cubic ZnTaO3 (Pm-3m, #221)
functional: vdW-DF
bulk modulus: 192 GPa

hexagonal CdIn2SnO6 (P-6m2, #187)
functional: SevenNet-l3i5 (machine-learned potential)
bulk modulus: 112 GPa

monoclinic Pd3Fe (C2/m, #12)
functional: PET-OMat-S (machine-learned potential)
bulk modulus: 139 GPa
measured: Pd3Fe (atomically ordered cubic (Cu3Au type), Pm-3m): bulk modulus = 188 GPa (single crystal, high-pressure single-crystal neutron diffraction)

cubic Eu3CoO4 (Pm-3m, #221)
functional: GGA-PBE
bulk modulus: 108 GPa

MgZnO2 (P3m1)
functional: GGA-PBE
bulk modulus: 122 GPa

tetragonal Al4AsPN2 (P-42m, #111)
functional: PET-OMAD-S (machine-learned potential)
bulk modulus: 116 GPa

tetragonal HfTiN2 (P4/mmm, #123)
functional: r²SCAN
bulk modulus: 290 GPa

TiNiSi4 (R-3m)
functional: MACE-MPA-0 (machine-learned potential)
bulk modulus: 109 GPa

rhombohedral ZnSnO3 (R32, #155)
functional: GGA-PBEsol
bulk modulus: 171 GPa

Ba4Sn3PbO12 (Im-3m)
functional: SevenNet-0 (machine-learned potential)
bulk modulus: 124 GPa

Mn3Ni3GeP2 (P-6)
functional: SevenNet-l3i5 (machine-learned potential)
bulk modulus: 169 GPa

rock-salt LaN (Fm-3m, #225)
functional: GGA-PBEsol
bulk modulus: 129 GPa
measured: bulk modulus = 135.5 GPa (powder, high-pressure XRD)

beta-MoSi2 (P6222, #180)
functional: GGA-PBE
bulk modulus: 207 GPa
measured: MoSi2 (I4/mmm): bulk modulus = 210 GPa

rhombohedral Zn4GaAl7 (R3m, #160)
functional: MACE-MPA-0 (machine-learned potential)
bulk modulus: 60 GPa

cubic Ge5C3 (P-43m, #215)
functional: PET-MAD-S 1.6 (machine-learned potential)
bulk modulus: 129 GPa

In2Ga3N5 (R3m)
functional: MACE-MPA-0 (machine-learned potential)
bulk modulus: 126 GPa